Compound & Space group & Case & Functional & Result & lab value \\
\hline
Co2Zn2B & C2/m & - & DFT-LDA & formation energy -0.21 eV/atom & - \\
VCsO$_{2}$Cl$_{2}$(011) slab & Pnma & - & r2SCAN+rVV10 & surface energy 0.22 J/m2 & - \\
CsLuW$_{2}$O$_{8}$ (cesium lutetium tungsten oxide) & P$\bar{3}$m1 & - & r2SCAN meta-GGA & volume 21.0 Å³/atom & CsLuW2O8 (P2/c): volume 14.43 Å³/atom (diffraction) \\
NbNa$_{2}$Si$_{4}$O$_{11}$ & I4/m & - & r2SCAN meta-GGA & bulk modulus 62 GPa & - \\
Al$_{2}$GeO$_{5}$ & Cc & - & HSE06 hybrid DFT & net magnetic moment 0.00 μB/atom & - \\
molybdenum(IV) oxide (MoO$_{2}$) & I4/m & - & r2SCAN meta-GGA & bulk modulus 147 GPa & - \\
ScMoGaGe$_{3}$ (scandium molybdenum gallium germanide) & C2 & - & r2SCAN meta-GGA & formation energy -0.26 eV/atom & - \\
Al$_{2}$Ge$_{2}$O$_{7}$ & Fdd2 & - & r2SCAN meta-GGA & bulk modulus 144 GPa & - \\
EuGa18B5ON23 & P1 & - & r2SCAN meta-GGA & largest atomic moment 6.52 μB; magnetisation 0.00 T; lead of parallel spins over the best other order -1 meV per magnetic atom & - \\
MnCu$_{12}$Sr$_{5}$Si$_{6}$Se$_{24}$ & C2 & - & r2SCANh & formation energy -0.83 eV/atom & - \\
PbTiI$_{6}$ (lead titanium iodide) & P$\bar{3}$m1 & - & r2SCAN meta-GGA & shear modulus 2 GPa; Young's modulus 6 GPa & - \\
B6AsP5 & C222 & (110) surface & r2SCAN meta-GGA & ionization energy 5.63 eV & - \\